{"compound": "LiMnAs", "space_group": "P4/nmm, #129", "experimental value": "volume = 18.72 Å³/atom (diffraction)", "method": "DFT-PBEsol", "volume [Å³ per atom]": 16.7}
{"compound": "NiPd2Co", "space_group": "I4/mmm, #139", "method": "DFT (LDA)", "volume [Å³ per atom]": 12.3}
{"compound": "Sc6IrCo5", "space_group": "Cmmm, #65", "system": "+4.5% [001] uniaxial strain", "method": "DFT-PBEsol", "volume [Å³ per atom]": 15.0}
{"compound": "LiNbO3-type zinc tin trioxide", "space_group": "R3c, #161", "method": "DFT-HSE06", "volume [Å³ per atom]": 11.3}